Compound & Symmetry & Case & Functional & Remark & Result & experiment \\
\hline
NdNiGe3 & Cmmm, #65 & - & DFT-r2SCAN & - & bulk modulus 103 GPa & - \\
orthorhombic SrPbO3 & Pnma & - & r2SCAN+rVV10 & - & enthalpy of formation -1.99 eV per atom & formation enthalpy -949.4 kJ/mol (powder, 298.15 K, isoperibol solution calorimetry in 6M HCl) \\
TlAgCdTe3 & Cm, #8 & - & derived from HSE06, and from the study of doping limits (r2SCAN+rVV10, against HSE06's band edges) & - & separation of the n-type and p-type Fermi-level pinning energies 0.11 eV & - \\
InAlO2 & R-3m, #166 & - & DFT-HSE06 & - & net spin moment 0.00 Bohr magnetons per atom & - \\
triclinic ZnMoO4 & - & In_Zn defect & the study of a defect in HSE06 (with r2SCAN's lattice and size correction) & - & HSE06 acceptor ionisation energy of the defect, measured from the top of the valence band 5.02 eV; HSE06 energy separation between the deepest defect level and the nearest band edge 0.81 eV; HSE06 indium donor ionization energy 0.81 eV & - \\
Cu2GeTeS2 & Imm2, #44 & - & the study of doping limits (r2SCAN+rVV10, against HSE06's band edges) & - & n-type pinning energy below the CBM 0.22 eV; p-type doping limit above the VBM -0.54 eV; larger of the n-type and p-type doping limits 0.22 eV & - \\
Ca8La & I4/mmm, #139 & - & DFT-r2SCAN & - & crystal density 1.98 g/cc; ΔE vs. competing phases 28 meV/atom; energy of cohesion 2.26 eV per atom; DOS at EF 0.88 per eV per atom & - \\
BiTiNbO6 & Pna21 & - & DFT-r2SCAN & - & modulus of rigidity 78 GPa; Young's modulus 196 GPa & - \\
Ir3InGa2(102) surface & P4/mmm, #123 & - & DFT-r2SCAN & - & specific surface energy 1.52 J/m² & - \\
NaNdFeWO6(001) surface & P21, #4 & - & DFT-r2SCAN & - & specific surface energy 0.77 J/m² & - \\
TlBaVO4 & Pnma, #62 & - & r2SCAN+rVV10 & - & bulk modulus 58 GPa & - \\
Ca2GeO4 & Pnma & - & DFT-r2SCAN & - & crystal density 3.56 g/cc; ΔE vs. competing phases -34 meV/atom; energy of cohesion 5.58 eV per atom & density 3.53 g/cm³ (γ, olivine type) \\
Ta3Cr3N & Fd-3m, #227 & - & DFT-PBEsol & - & average volume per atom 13.0 Å³ per atom & - \\
Ca2RhCu2 & Immm & - & DFT-r2SCAN & - & crystal density 5.29 g/cc; ΔE vs. competing phases 30 meV/atom; energy of cohesion 3.73 eV per atom; DOS at EF 0.43 per eV per atom & - \\
pyrite-type MgTe2 & - & - & DFT-r2SCAN & - & computed electronic band gap 1.39 eV & - \\
V8C7 & P4332, #212 & - & DFT-r2SCAN & - & modulus of rigidity 190 GPa; Young's modulus 460 GPa & - \\
Y2CoC & Immm, #71 & - & DFT-r2SCAN & - & crystal density 5.04 g/cc; ΔE vs. competing phases 41 meV/atom; energy of cohesion 5.44 eV per atom; DOS at EF 0.60 per eV per atom & - \\
Cd2SnGeP4 & I-4, #82 & - & r2SCAN+rVV10 & - & crystal density 4.73 g/cc; ΔE vs. competing phases 4 meV/atom; energy of cohesion 3.20 eV per atom & - \\
Ir3Sn7(111) surface & Im-3m, #229 & - & DFT-r2SCAN & - & E_vac − EF 4.28 eV & - \\
hexagonal CdTe & - & - & r2SCAN+rVV10 & - & crystal density 5.75 g/cc; ΔE vs. competing phases -289 meV/atom; energy of cohesion 2.41 eV per atom & density 5.9 g/cm³ (wurtzite, 300 K); CdTe (F-43m): cohesive energy 2.06 eV per atom (heats of formation) \\
CsNd2Ag3Te5 & Cmcm & (010) surface & r2SCAN+rVV10 & about 0.4 eV more on a face of like energy; 4f levels left out & E_vac − E_CBM (semilocal DFT) 3.00 eV; semilocal ionisation potential IP = E_vac − EV 4.18 eV & - \\
CaAgF3 & R3c & - & a hybrid's calculation of manganese's light (HSE06 ΔSCF on r2SCAN+U's structure, scaled to measurement) & - & luminescence energy of divalent manganese 2.209 eV & - \\
Ga4GeSb2Se & I-4, #82 & - & r2SCAN+rVV10 & - & computed electronic band gap 0.54 eV & - \\
EuGe2-type CaSi2 & - & - & rev-vdW-DF2 & - & enthalpy of formation -0.41 eV per atom & CaSi2 (R-3m): formation enthalpy -151 kJ/mol, or -0.5217 eV/atom \\